Calculated properties

According to DFT (PBE), the (110) surface of TeSe (P4/mmm) (11.6 Å film) has a surface energy per unit area of 0.10 J m-2.
At the PBE0@PBE level, a (001)-oriented rocksalt RbCl surface (Fm-3m) (t_film = 19.6 Å) shows a CBM depth below vacuum of 0.63 eV. Measurements on RbCl (Fm-3m) find an electron affinity of 0.5 eV (film, photoelectric yield with synchrotron radiation).
At the DFT (PBE) level, MoReNi4 (C2/m) shows an a of 8.476 Å, a lattice parameter b of 2.604 Å, a c-axis lattice parameter of 7.370 Å, a crystallographic density D_x of 11.72 g/cm3, an avg. NN distance r_NN of 2.537 Å and a conventional-cell β of 115.8 °.
According to DFT (PBEsol), paracostibite (CoSbS) has an average volume per atom of 16.2 Å³/atom. Experiment gives it a volume of 16.90 Å³/atom (diffraction).
At the DFT (PBE) level, RuCuAl4 (I422) shows an a of 5.999 Å, a c-axis lattice parameter of 5.171 Å, a crystallographic density D_x of 4.863 g/cm3, an avg. NN distance r_NN of 2.569 Å and a minimum atomic pair distance r_min of 2.569 Å.
According to DFT (PBEsol), a (001)-oriented HfTiO4 surface (P2/c) (t_film = 5.0 Å) has a computed VBM–CBM gap of 2.82 eV. Experimentally, HfTiO4 (orthorhombic, Pbcn) has an optical gap of 3.42 eV (film, as deposited, indirect allowed transition, XPS Hf:Ti 0.48:0.52, optical absorption).
According to HSE06 hybrid DFT, Cs2SnI6 (Fm-3m) has a computed VBM–CBM gap of 0.71 eV.
At the PET-OMat-S (machine-learned potential) level, neutral V_{Ni} (site 2 of 2) in CoNi3Si8 (Pmmm) (24 atoms per supercell, pure elements as reference) shows an E_form of 2.48 eV.
At the HSE06@PBE level, Al4As3F3 (Cm) shows a computed direct gap E_g,dir of 2.735 eV.
According to DFT (PBEsol), B substituting for Si in alpha-quartz SiO2 (P3121) (1 in 9) has a net spin magnetisation per cell of 1 μB and a largest on-site spin moment of 0.200 μB.
According to MACE-MPA-0 (machine-learned potential), In5GaN3As3 (P31m) has an incompressibility of 73 GPa.
According to DFT (PBEsol), the (100) surface of InGaS2 (Pmn21) (7.5 Å film) has a film thickness t from the outermost nuclear positions of 6.213 Å.
According to DFT (PBE), a (110)-oriented K4PtNiH4 surface (P4/mmm) (t_film = 11.4 Å) (remark: doubtful: it includes the strain energy of another functional's geometry) has a surface energy per unit area of 0.19 J m-2.
According to PET-OMat-S (machine-learned potential), Na6ZnGa2 (C2/m) (remark: doubtful) has an average volume per atom of 26.9 Å³/atom.
At the DFT-LDA level, Y2LuScTa4O16 (C2) shows a hole effective mass (harmonic mean over directions) of 1.934 m_e and an enthalpy of mixing ΔH_mix from the C2 end members YScTa2O8 and YLuTa2O8 of 1.148 meV per atom.
At the DFT (PBEsol) level, a sheet of In5GaSe6 shows a heat of formation of -0.48 eV per atom.
According to MACE-MPA-0 (machine-learned potential), neutral V_{O} (next to 1 Lu and 3 Y) in La2Y2Lu2O9 (P3m1) (45 atoms per supercell, pure elements as reference) has an E_form of 5.93 eV.
According to PBE+D3(BJ), In2Ga2PSb3 (Amm2) (remark: doubtful: it includes the strain energy of another functional's geometry) has an enthalpy of mixing ΔH_mix from the Amm2 end members Ga4PSb3 and In4PSb3 of 14.04 meV per atom.
At the DFT (PBE) level, Li2MnTa3O8 (R3m) shows a DOS within ~0.4 eV of E_F of 0.288 states/eV per atom, a spin polarisation near the Fermi level of 6.29 % and a largest on-site spin moment of 3.640 μB.
At the DFT (PBE) level, a (110)-oriented FeCoNi2 surface (Pmm2) (t_film = 8.1 Å) shows a net spin moment of 1.44 μB/atom.
According to EAM (force field), the (100) surface of NiCu2 (C2/m) (11.4 Å film) has a surface energy per unit area of 2.59 J m-2.
According to DFT (PBE), Ta2NbC3 (P-3m1) has a DOS within ~0.4 eV of E_F of 0.317 states/eV per atom.
At the DFT-LDA level, a neutral In vacancy (next to 1 Ga and 3 Se) in In2Ga2S3Se (P3m1) (32-atom cell) (remark: doubtful: the moment doesn't fit the electron count, so bands are partly filled on this k-mesh) shows a computed E_gap (HOMO-LUMO) of 0.000 eV.
According to DFT (PBEsol), In2Al2AsSb3 (Amm2) has a highest Γ-point phonon frequency of the simulation cell of 324.3 1/cm.